DFT results

compound; space group; case; theory; remark; result; experiment
GeSiC; Imm2; -; DFT (PBEsol); -; volume 14.2 Å³ per atom; -
MgSc4CdAl2; R-3m; neutral antisite Sc on the Cd sublattice, calculated in a cell of 32 atoms; DFT (PBE); -; density of states within about 0.4 eV of the Fermi level 0.824 states/eV per atom; -
ZrTiGe2; P-6m2; -; DFT-LDA; -; calculated band gap 0.00 eV; -
Ag5PdSn2; Pmm2; -; DFT (PBEsol); -; calculated band gap 0.00 eV; -
Ga5AlP2As4; Pm; neutral vacant As site (site 2 of 4), calculated in a cell of 24 atoms; r2SCAN+D3(BJ); -; calculated gap between filled and empty levels 0.000 eV; -
Ta2NiSe5 (tantalum nickel selenide); Cmcm; 2D form, number of layers: 2; PBE+D3(BJ); -; "mean distance to the nearest neighbour 2.468 Å; height between the outermost atoms 10.78 Å; mean spacing of the layers 6.380 Å"; -
rhombohedral antimony; R-3m; (10-11) slab, slab thickness = 10.8 Å; PBE+D3(BJ); -; surface energy 0.48 J/m²; -
Bi2AsSbSe3Te3; -; 2D form; HSE06 hybrid DFT; doubtful: it includes the strain energy of another functional's geometry; energy of mixing from Bi3SbSe3Te3 and As3SbSe3Te3 as such sheets 9.147 meV/atom; -
chalcopyrite copper aluminum ditelluride; -; (110) slab, slab thickness = 6.4 Å; DFT (PBEsol); -; surface energy 0.37 J/m²; -
SbBr3 (antimony tribromide); C2/m; 2D form, thickness 1 layer; r2SCAN meta-GGA; -; ionization potential 6.90 eV; -
CrTaO4 (chromium tantalate); Cmmm; -; PET-OMat-S (machine-learned potential); -; "shear modulus (Hill average) 89.96 GPa; Young's modulus (Hill average) 235.4 GPa"; CrTaO4 (alloy, P42/mnm): shear modulus 107 GPa, Young's modulus 268 GPa
rutile tungsten dioxide; P4_2/mnm; (100) slab, slab thickness = 12.4 Å; BLYP; -; calculated band gap 0.00 eV; -